TiWSn4 [Fdd2] / revTPSS (remark: doubtful: it includes the strain energy of another functional's geometry) / energy of formation -0.17 eV/atom
CdHg2Zn3Se3Te3 [P31m] / PBE0 / calculated band gap 1.16 eV
Sc2O3 [R-3c] / LDA / volume 11.2 Å³/atom; vs experiment: Sc2O3 (Ia-3): volume 11.96 Å³/atom (diffraction)
GaAl4P4As [R3m], (11-20) surface, 5.8 Å film / HSE06 / ionization energy 5.97 eV
Ni2AlO4 [I41/amd], Cr substituting for Ni, 1 in 8 / PBE (remark: not the ground state; doubtful) / density of states within about 0.4 eV of the Fermi level 0.440 states/eV per atom / spin polarisation near the Fermi level 8.98 % / largest spin moment on one atom 2.167 μB
rock-salt SiC [Fm-3m], Al substituting for Si, 6.25% Al / PBE (remark: doubtful) / density of states within about 0.4 eV of the Fermi level 0.164 states/eV per atom
BiSb3Se2Te4 [Cm], Te-site As (site 1 of 4), site fraction 1/12 / PET-OMAD-S (machine-learned potential) (remark: doubtful: it includes the strain energy of another functional's geometry) / substitution energy 0.58 eV
TiNiSi2 [P4/mmm] / LDA / elastic constant C33 293.3 GPa / elastic constant C44 57.21 GPa
Cs2HgO2 (110) [I4/mmm], film thickness 12.8 Å / CHGNet 0.3.0+D3(BJ) (machine-learned potential) / surface energy 0.23 J/m2
TaNbC2 [Pmm2] / PBE / lattice constant a 2.878 Å / lattice constant b 3.054 Å / lattice constant c 5.291 Å / density 10.63 g/cm³ / mean distance to the nearest neighbour 2.272 Å / mean distance from C to its 6 nearest neighbours 2.276 Å
PtPdCo2Ge4 [Pm] / MACE-MPA-0 (machine-learned potential) / shear modulus (Hill average) 56.45 GPa / Young's modulus (Hill average) 149.5 GPa / highest zone-centre vibration of the computed cell 254.0 cm⁻¹
A-type lutetia (0001), film thickness 11.4 Å / HSE06@PBE / ionization energy 8.01 eV
antimony(III) telluride (Sb2Te3) [R-3m], ultrathin sheet, N = 3 layers / PBEsol+D3(BJ) / calculated smallest direct gap 0.274 eV
HfNbAlC [P-3m1] / PBE / density of states within about 0.4 eV of the Fermi level 0.339 states/eV per atom
boron nitride (BN), ultrathin sheet / PBE0@PBE / electron affinity 0.68 eV
Ga3PAs2 [Imm2] / PET-OMat-S (machine-learned potential) / volume 22.8 Å³/atom
fcc aluminum / PBEsol / Drude plasma energy (mean over directions) 12.36 eV / resistivity times mean free path, ρλ (mean over directions) 5.107 10⁻¹⁶ Ω m²; vs experiment: plasma energy 15.1 eV (Drude plasma energy), product of resistivity and mean free path 7.6 10⁻¹⁶ Ω m² (single crystal, by Fuchs' model, residual resistivity against thickness)
TaTiB4 [P6/mmm], neutral B vacancy, 24-atom simulation cell / PBEsol / mean outward shift of the defect site's first shell of neighbours -0.011 Å / largest shift of a host atom 0.029 Å
half-Heusler ScPtSb, neutral Pt-on-Sc antisite, 24-site supercell, all Δμ = 0 relative to the elemental phases / PBE / defect formation energy 4.24 eV
CeLaTe6 [Amm2], ultrathin sheet, N = 2 layers / r2SCAN / largest spin moment on one atom 0.843 μB
Zn2Ga3AlO8 [R-3m], neutral O vacancy (next to 1 Al, 2 Ga and 1 Zn), 28-atom cell / PBEsol / mean outward shift of the defect site's first shell of neighbours -0.086 Å / largest shift of a host atom 0.341 Å
TiRh [P-6m2] / PBE (remark: doubtful: it includes the strain energy of another functional's geometry) / energy of formation -0.44 eV/atom; vs experiment: TiRh (phase not stated): formation enthalpy -143 kJ/mol (calorimetry at 1400 K, high-temperature mixing calorimetry)
In2SeS [R3m] / HSE06@PBE / calculated widest gap near the Fermi level 1.080 eV / calculated gap between filled and empty levels 1.080 eV
Fe6Co5Ni [Pmmm] / vdW-DF / density of states within about 0.4 eV of the Fermi level 0.857 states/eV per atom / spin polarisation near the Fermi level -64.93 % / largest spin moment on one atom 2.741 μB
HfO2, (001) film, about 8 Å thick, with Zr for the outermost Hf / RPBE / ionization energy 4.89 eV
B27 titanium monosilicide (001), film thickness 10.0 Å / MACE-MPA-0 (machine-learned potential) / surface energy 2.36 J/m2
BiSbSe3 [Cm], sheet, 1 layer / optB88-vdW (remark: doubtful) / electron affinity 5.19 eV
Al2CS [R3m] / PBEsol / mean electron mass 0.32 m_e
chalcopyrite GaAlP2 / PBEsol / energy of formation -0.49 eV/atom
CoCuAl2 [P4/mmm], neutral Cu vacancy, 32-site supercell, all Δμ = 0 relative to the elemental phases / PET-OMat-S (machine-learned potential) / defect formation energy 0.56 eV
PdPt3Ge2Si2 [Pm] / r2SCAN (remark: doubtful: it includes the strain energy of another functional's geometry) / energy of mixing from Pt2GeSi and Pd2GeSi in the Pm structure -3.714 meV/atom
In5Sn [R32], under +2% of biaxial strain in the (0001) plane / r2SCAN / density of states within about 0.4 eV of the Fermi level 0.465 states/eV per atom